Simulation summary

We ran revPBE on NbSiCSn (#8) (pressure: 0.5 GPa) and found that its DOS within ~0.4 eV of E_F is 0.452 states/eV per atom.
When Ti2CoCu (P4/mmm) is calculated with MACE-MPA-0 (machine-learned potential), the average volume per atom is 13.9 Å³ per atom.
When Hf3TaNb2C6 (P-3m1) is calculated with PBE, the average volume per atom is 11.9 Å³ per atom.
When Sn2CuAg5 (#6) (-1.2% uniaxial strain parallel to [001]) is calculated with PBE, the cell length a is 5.174 Å, the cell length b is 4.828 Å, the c-axis lattice parameter is 5.957 Å, the theoretical density is 9.378 g/cm^3, the ⟨d_NN⟩ is 2.905 Å and the minimum first-shell coordination distance d_min of Ag is 2.870 Å.
When SnCsIBr2 (#123) (-2% uniaxial strain parallel to [110]) is calculated with PBE, the elastic strain energy is 1.158 meV/atom and the σ (uniaxial, tension positive) is -0.411 GPa.
We ran PBEsol on ordered Sn0.5Ge0.5Se (#166) and found that its average volume per atom is 23.8 Å³ per atom.
When hcp cobalt (pressure: 10 GPa) is calculated with PBEsol, the DOS within ~0.2 eV of E_F is 0.824 states/eV per atom, the spin polarisation of the electronic states near the Fermi level is -57.47 % and the max. atomic spin moment m_s is 1.607 μ_B. Experimentally, Co (P63/mmc) at ambient pressure has an ordered moment of 1.72 μB (for Co, 0 K, neutron diffraction).
When RhRuBr6 (#162) is calculated with PBE+D3(BJ) (remark: doubtful), the DOS within ~0.2 eV of E_F is 0.475 states/eV per atom and the spin polarisation of the electronic states near the Fermi level is -84.43 %.
We ran PBE on ordered Rb0.5Li0.5H (#123) and found that its m_h* (harmonic average over directions) is 0.720 mₑ, its isotropic shear modulus μ (Hill approximation) is 11.94 GPa, its VRH Young's modulus is 28.84 GPa, its elastic tensor component C11 is 30.55 GPa and its elastic tensor component C12 is 9.30 GPa.
When Ir3Ru7 (#187) is calculated with SevenNet-0 (machine-learned potential), the lowest optical phonon frequency at Γ (imaginary shown as negative) is 23.33 cm^-1.
When Sn2OF2 (#12) is calculated with HSE06@PBE, the theoretical smallest valence-to-conduction band gap at the same k-point is 3.203 eV.
When a two-dimensional crystal of BiSb3Te6 is calculated with LAK (remark: doubtful: the k-points may have missed a band edge, or a crossing of bands), the valence band maximum below the vacuum level is 4.97 eV.
We ran PBE+D3(BJ) on Sn5ZnO6 (#8) and found that its heat of formation is -1.30 eV/atom.
When β-Ge3N4 (P63/m) is calculated with PBE+D3(BJ), the average volume per atom is 12.8 Å³ per atom.
When a sheet of Pb2SSe is calculated with HSE06, the theoretical bandgap is 1.85 eV.
When CaSr2F6 (#71) ((001)-plane biaxial strain: +3.6%, cell clamped out of plane) is calculated with PBEsol, the lowest optical phonon frequency at Γ (imaginary shown as negative) is 96.57 cm^-1 and the ⟨ε_∞⟩ is 2.252.
When a two-dimensional crystal of VSSe is calculated with PBE (remark: doubtful), the work function is 5.45 eV.
We ran PBE on ZnCd2S2Se (#156) and found that its bulk modulus K is 53 GPa.
We ran SevenNet-l3i5 (machine-learned potential) on WGeSi (I4mm) (-0.75% biaxial strain in the (001) plane) and found that its elastic strain energy is 2.626 meV/atom and its average in-plane normal stress (+ tensile, − compressive) is -3.934 GPa.
We ran PBEsol on Ga5P4As (R3m) and found that its heat of formation is -0.38 eV/atom.
When ordered Ga0.5Al0.5Sb (#156) (-3% isotropic strain within the (11-20) plane) is calculated with PET-OMat-S (machine-learned potential), the average volume per atom is 29.0 Å³ per atom.
We ran rigid-ion Morse (force field) on rhombohedral BaTiO3 (R3m) (+3% biaxial strain in the (0001) plane, other dimensions held) (remark: doubtful) and found that its elastic strain energy is 27.21 meV/atom and its average in-plane normal stress (+ tensile, − compressive) is 10.56 GPa.
When wurtzite lithium fluoride is calculated with PBEsol, the ΔE relative to the B1 phase is 23.67 meV/atom.
We ran PBEsol on Ti3LaBa2O8 (#123) and found that its DOS within ~0.4 eV of E_F is 0.340 states/eV per atom.
We ran PBEsol on ordered Mg0.5Zn0.5GeO3 (#146) (-1.2% uniaxial strain parallel to [11-20]) and found that its m_h* (harmonic average over directions) is 2.203 mₑ, its elastic strain energy is 1.312 meV/atom and its σ (uniaxial, tension positive) is -3.295 GPa.
When RuFeNiAl (F-43m) is calculated with PBE, the average volume per atom is 12.7 Å³ per atom.
We ran PBEsol on Al2In2Ba (#44) and found that its DOS within ~0.2 eV of E_F is 0.270 states/eV per atom.
We ran r2SCAN on MnLi2N2 (#164) (-1.5% uniaxial strain parallel to [1-100]) and found that its cell length a is 2.968 Å, its c-axis lattice parameter is 5.335 Å, its theoretical density is 3.917 g/cm^3, its ⟨d_NN⟩ is 1.929 Å, its minimum first-shell coordination distance d_min of Li is 1.906 Å and its first-shell Li bond distance (max.) is 1.916 Å.
We ran LDA on ordered SnTe1.5S0.5 (#8) ((010)-plane biaxial strain: +3%, cell clamped out of plane) and found that its theoretical bandgap is 0.00 eV.
We ran WC on LiC (#225) (remark: doubtful: it includes the strain energy of another functional's geometry) and found that its heat of formation is 1.97 eV/atom. When Li2C2 (orthorhombic, Immm) is measured, the formation enthalpy is -14.2 kcal/mol.
When thortveitite-type indium germanate is calculated with HSE06@PBE, the theoretical smallest valence-to-conduction band gap at the same k-point is 3.779 eV. In experiments on In2Ge2O7 (C2/m), the band gap is 4.43 eV.
When rock-salt KBr (Fm-3m) is calculated with PBE+D3(BJ), the average volume per atom is 35.4 Å³ per atom. Measurements on it find a volume of 35.69 Å³/atom (diffraction).